First-principles data

When CdIn2SnO6 (P-3m1) is calculated with DFT (LDA), the calculated energy gap between occupied and unoccupied states is 0.000 eV.

When Bi2O2Se (I4/mmm) is calculated with DFT-PBE, the length of lattice vector a is 3.922 angstrom and the c-axis length is 12.39 angstrom. As measured, it has a = 3.88, c = 12.16 Å (tetragonal layered).